| crystal | symmetry | case | functional | remark | result | experiment |
|---|---|---|---|---|---|---|
| wurtzite ZnTe | P63mc | (11-20) surface, 6.4 Å film | HSE06@PBE | - | theoretical band-gap energy 2.7 eV | ZnTe (P63mc): optical gap 3.13 eV (nanostructure, 1.5 nm, (11-20) face, UV-Vis absorption) |
| B20 cobalt monosilicide | - | neutral Si vacancy (VSi), simulation box of 32 atoms | DFT (PBEsol) | - | mean outward NN displacement Δr around the defect -0.018 Å; greatest distance moved by any host atom 0.084 Å | - |
| HfSe4Ta | C2/m, No. 12 | 2D sheet, 1L nanosheet | PBE+D3(BJ) | doubtful | average DOS within approximately ±0.2 eV of the Fermi level 0.385 states/eV per atom | - |
| Ga3PAs2 | Cm | Ge substituting for As (site 1 of 4), 1 in 8 | PBE+D3(BJ) | - | substitutional energy 1.1 eV | - |
| GeIn2Te4 | - | As substitutional on Te (AsTe) (3-fold site) in a sheet, 1 of 16 replaced | PET-OMAD-S (machine-learned potential) | - | substitutional energy 1.1 eV | - |
| NNbTa | P4/nmm, No. 129 | (100) face, slab thickness = 7.9 Å | r2SCAN meta-GGA | - | theoretical band-gap energy 0.0 eV | - |
| CuIr | P4/mmm, No. 123 | (110) face, slab thickness = 7.5 Å | DFT (PBE) | doubtful: it includes the strain energy of another functional's geometry | surface energy γ 2.1 J/m² | - |
| Ti2Co3Al3 | R3m | - | EAM (force field) | - | bulk modulus K 88 GPa | - |